First-principles data

compound; space group; system; functional; remark; result; measured
monoclinic NbMg2N3; C2/m, no. 12; -; HSE06; -; "theoretical direct band gap 2.23 eV; ρ_calc 4.92 g cm⁻³; ΔE vs. competing phases 18 meV atom⁻¹"; -
triclinic NaMg2Si3O9H; P-1, no. 2; -; r2SCAN; -; theoretical bandgap energy 5.64 eV; -
orthorhombic Sc3Sb2Se; Immm, no. 71; -; r2SCAN+rVV10; 100% if the elements aren't told apart; percentage area of the main crystallographic form in the equilibrium habit 67 %; -
AgGe2As3; Cc; -; r2SCAN; -; magnetic moment 0.00 μB/atom; -
orthorhombic NiFe4; Fmmm, no. 69; -; r2SCAN; -; "elongation of the equilibrium crystal habit 1.006; flatness of the Wulff construction 1; percentage area of the main crystallographic form in the equilibrium habit 24 %; mean surface energy of the equilibrium morphology 2.47 J/m²; 5 nm particle formation energy 0.199 eV atom⁻¹; Wulff shape sphericity Ψ 0.97"; -
rhombohedral ScAgSeS; R3m, no. 160; -; r2SCAN+rVV10; -; bulk modulus K 72 GPa; -
monoclinic Ti2NpO6; C2/m, no. 12; -; r2SCAN; -; average volume per atom 12.4 Å³ per atom; -
orthorhombic CuGeAsTe; Pmn21, no. 31; -; r2SCAN+rVV10; -; "mean surface energy of the equilibrium morphology 0.60 J/m²; flatness of the Wulff construction 1.125; elongation of the equilibrium crystal habit 1.07; Wulff shape sphericity Ψ 0.93; 5 nm particle formation energy 0.042 eV atom⁻¹"; -
Sr4SnN4; P-1; (011) surface; r2SCAN+rVV10; -; surface formation energy 1.00 J/m²; -
orthorhombic Al4ThSi2; Cmmm, no. 65; -; r2SCAN+rVV10; -; average volume per atom 17.7 Å³ per atom; -
orthorhombic CsScSe2O6; Pnma, no. 62; -; G0W0 with the Bethe-Salpeter equation (from r2SCAN); -; "theoretical G0W0+BSE optical gap 5.85 eV; lowest direct exciton energy (G0W0+BSE) 5.88 eV; theoretical binding energy of the exciton associated with the optical gap 1.28 eV"; optical gap 5.2 eV (298 K, UV-vis diffuse reflectance)
tetragonal Al24Ti7Sr; P4/mmm, no. 123; (001) face; r2SCAN; -; surface formation energy 1.32 J/m²; -